{"formula": "cesium-I", "case": "(111) plane strained biaxially by -1.5%", "lab value": "unstrained Cs (Im-3m): volume 110.45 Å³/atom (5 K, diffraction)", "xc": "PBE", "volume [Å³/atom]": 115.0}
{"formula": "tetragonal ordered MgSn0.5Si0.5N2", "sg": "I-4, no. 82", "case": "(001) plane strained biaxially by +1%", "xc": "PET-OMAD-S+D3(BJ) (machine-learned potential)", "volume [Å³/atom]": 12.0}
{"formula": "rhombohedral NaNbS3", "sg": "R3c, no. 161", "xc": "PBEsol", "volume [Å³/atom]": 21.0}
{"formula": "eta carbide (Fe2C)", "case": "(100) plane strained biaxially by -1.5%", "xc": "PBEsol", "volume [Å³/atom]": 9.1}
{"formula": "hexagonal S2SnTa", "sg": "P63/mmc, no. 194", "lab value": "volume 20.49 Å³/atom (diffraction)", "xc": "PET-MAD-S 1.6 (machine-learned potential)", "volume [Å³/atom]": 21.1}
{"formula": "monoclinic HfPtSe4", "sg": "P2/m, no. 10", "xc": "PBE+D3(BJ)", "volume [Å³/atom]": 22.4}
{"formula": "Zn2SSe", "sg": "P3m1", "case": "+1% biaxial strain in the (0001) plane", "xc": "Stillinger-Weber (force field)", "volume [Å³/atom]": 21.6}
{"formula": "rhombohedral Fe3Y", "sg": "R-3m, no. 166", "xc": "PBE", "volume [Å³/atom]": 15.1}